Calculated properties

PBE run on KCl, at 4 GPa finished: atomic volume = 27.5 Å³/atom [experiment: KCl (Fm-3m) at ambient pressure: volume 30.94 Å³/atom (diffraction)]
MACE-MPA-0 (machine-learned potential) run on tetragonal Rh₂NiAgAl₁₂ (space group I4/mmm), at 4 GPa finished: atomic volume = 14.9 Å³/atom
PBE run on orthorhombic Zr₃GeO₈ (space group Amm2) finished: atomic volume = 11.4 Å³/atom [experiment: Zr3GeO8 (I-42m): volume 10.91 Å³/atom (diffraction)]
PET-MAD-S 1.6 (machine-learned potential) run on tetragonal Cu₄SbAs (space group P4mm), +1.5% biaxial strain in the (001) plane finished: atomic volume = 15.3 Å³/atom
LDA run on Cd2Bi2Te5 (space group P-3m1) finished: atomic volume = 30.9 Å³/atom
PBEsol run on ZrTiSi2 (space group Pmn21) finished: atomic volume = 15.9 Å³/atom
Tersoff (force field) run on monoclinic SiO₂ (space group C2) finished: atomic volume = 18.6 Å³/atom [experiment: SiO2 (P3221): volume 12.56 Å³/atom (diffraction)]
PBE+D3(BJ) run on orthorhombic GaAl₂BN₄ (space group Amm2) finished: atomic volume = 13.2 Å³/atom
PBEsol+D3(BJ)-ATM run on tetragonal ZrTiO₄ (space group I4̄m2), +1% biaxial strain in the (001) plane finished: atomic volume = 12.7 Å³/atom
PBEsol run on diamond cubic Sn, -0.8% uniaxial strain along [001] finished: atomic volume = 34.6 Å³/atom [experiment: unstrained Sn (Fd-3m): volume 34.19 Å³/atom (diffraction)]
PBE+D3(BJ) run on monoclinic W₄SeTe₇ (space group Pm) finished: atomic volume = 24.2 Å³/atom
PBE run on tetragonal Mn₃Fe₃GaGe (space group P4mm), +2.25% biaxial strain in the (001) plane finished: atomic volume = 12.3 Å³/atom
GFN1-xTB (tight binding) run on monoclinic GeSi₅N₈ (space group Pm), -1.5% biaxial strain in the (001) plane finished: atomic volume = 11.4 Å³/atom
PBE+D4 run on Al2PAs (space group R3m), +0.75% uniaxial strain along [11-20] finished: atomic volume = 21.6 Å³/atom
SevenNet-l3i5 (machine-learned potential) run on rhombohedral Pd₃GaBiS₂ (space group R3̄m), +1.5% biaxial strain in the (10-10) plane finished: atomic volume = 19.4 Å³/atom
PBE run on monoclinic ScAlO₃ (space group C2/m) finished: atomic volume = 11.5 Å³/atom [experiment: ScAlO3 (Pnma): volume 9.30 Å³/atom (diffraction)]
PBE run on B2 NbRu finished: atomic volume = 16.0 Å³/atom [experiment: volume 16.14 Å³/atom (diffraction)]
PBE run on calcite-type ScBO₃, -2% biaxial strain in the (11-20) plane finished: atomic volume = 10.0 Å³/atom [experiment: unstrained ScBO3 (R-3c): volume 9.93 Å³/atom (diffraction)]
PBEsol run on Y2Sc3N5 (space group R-3m) finished: atomic volume = 12.4 Å³/atom
SevenNet-0 (machine-learned potential) run on tetragonal KNaTa₂O₆ (space group P4/mmm), +1.2% biaxial strain in the (110) plane finished: atomic volume = 13.1 Å³/atom
PBE run on cubic Bi₂Sn₂O₇, -1% uniaxial strain along [001] finished: atomic volume = 14.1 Å³/atom
PBEsol run on hexagonal HfZr₅N₆ (space group P6̄m2), +2% biaxial strain in the (10-10) plane finished: atomic volume = 12.1 Å³/atom
bond-order (force field) run on cadmoselite (CdSe), +1.6% biaxial strain in the (11-20) plane finished: atomic volume = 28.1 Å³/atom [experiment: unstrained CdSe (P63mc): volume 28.05 Å³/atom (diffraction)]
PBE run on monoclinic Li₆SiMoO₈ (space group Pm) finished: atomic volume = 10.9 Å³/atom
PBEsol run on monoclinic SnSiO₄ (space group P2), +2.4% biaxial strain in the (010) plane finished: atomic volume = 14.3 Å³/atom
PBE run on orthorhombic Fe₆Co₅Ni (space group Pmmm), -0.8% uniaxial strain along [010] finished: atomic volume = 11.5 Å³/atom
PBE+D3(BJ) run on 1T-SnSSe finished: atomic volume = 23.9 Å³/atom
r2SCAN run on α-cristobalite-like CO₂ finished: atomic volume = 7.5 Å³/atom [experiment: CO2 (Pa-3): volume 14.82 Å³/atom (150 K, diffraction)]
MACE-MPA-0 (machine-learned potential) run on stannite-type Cu₂ZnSnS₄, +2.4% biaxial strain in the (100) plane finished: atomic volume = 20.7 Å³/atom [experiment: unstrained Cu2ZnSnS4 (I-4): volume 20.02 Å³/atom (293 K, diffraction)]
PET-OMAD-S (machine-learned potential) run on monoclinic Ti₄Fe₂O (space group C2/m), +0.5% biaxial strain in the (001) plane finished: atomic volume = 12.8 Å³/atom [experiment: unstrained Ti4Fe2O (Fd-3m): volume 12.82 Å³/atom (diffraction)]
PET-MAD-S 1.6+D3(BJ) (machine-learned potential) run on rock-salt ZnO (space group Fm3̄m) finished: atomic volume = 9.6 Å³/atom [experiment: ZnO (P63mc): volume 11.90 Å³/atom (293 K, diffraction)]
PBEsol run on hexagonal NbAs (space group P6₃/mmc) finished: atomic volume = 17.1 Å³/atom [experiment: NbAs (I41md): volume 17.39 Å³/atom (diffraction)]